Computed values

| Formula | Space group | System | Functional | Remark | Result | lab value |
|---|---|---|---|---|---|---|
| TaWO5 | C2/c | - | hybrid DFT (HSE06) | - | density of states within about 0.4 eV of the Fermi level 0.281 states/eV per atom | - |
| BaMnCO3F2 | #176 | spins ferromagnetic | DFT (PBEsol) | - | magnetic moment 0.62 μB/atom | - |
| Mo3VTe8 (molybdenum vanadium telluride) | #25 | - | vdW-DF2 | - | volume 29.7 Å³/atom | - |
| NbAl5 intermetallic | #155 | - | DFT (PBEsol) | - | formation energy -0.24 eV/atom | - |
| Sc3CuPd intermetallic | #10 | - | optB88-vdW | - | density of states within about 0.2 eV of the Fermi level 1.064 states/eV per atom | - |
| Li2CsAsI6 | #148 | - | DFT (LDA) | doubtful: it includes the strain energy of another functional's geometry | formation energy -1.19 eV/atom | - |
| TiPd2 | I4/mmm | +3% uniaxial strain along [100] | DFT (r2SCAN) | - | lattice constant c 8.713 Å; density 9.477 g/cm³; mean distance to the nearest neighbour 2.670 Å; shortest distance from Pd to its first shell of neighbours 2.670 Å; longest distance from Pd to its first shell of neighbours 3.346 Å; mean transverse strain -1.633 % | unstrained TiPd2 (MoSi2 type, I4/mmm): a = 3.24, c = 8.48 Å |
| VPSe | Immm | - | MS0 | - | magnetic moment 0.23 μB/atom | - |
| MgSnGeO5 | #15 | - | DFT (PBEsol) | - | formation energy -1.94 eV/atom | - |
| Ni3Sn | P63/mmc | at 2 GPa | PET-OMat-S (machine-learned potential) | - | volume 12.8 Å³/atom | Ni3Sn (P63/mmc) at ambient pressure: volume 12.89 Å³/atom (diffraction) |
| IrPtAg2Al4 intermetallic | #99 | - | DFT (PBEsol) | without LO-TO splitting | highest zone-center phonon 378 cm-1 | - |
| VBr3 (vanadium bromide) | #12 | spins alternating (001) planes | HSE06+D3(BJ) | - | magnetic moment 0.00 μB/atom | - |
| VHfCN | R3m | -1.5% uniaxial strain along [1-100] | DFT (r2SCAN) | - | mean transverse strain 0.348 % | - |
| C12H28NiP2Se4 | #14 | - | hybrid DFT (HSE06) | doubtful | hole mass (harmonic mean over directions) 4.790 m_e | - |
| Ti3Se5 (titanium selenide) | #15 | +3.6% uniaxial strain along [010], other dimensions held | PET-OMat-S (machine-learned potential) | - | energy relative to the unstrained cell 9.221 meV/atom; uniaxial stress, positive in tension 3.856 GPa | - |
| BiCrCl6 | C2 | spins 120° spiral | HISS | - | largest spin moment on one atom 2.797 μB; energy relative to the parallel start -0.616 meV per Cr atom | - |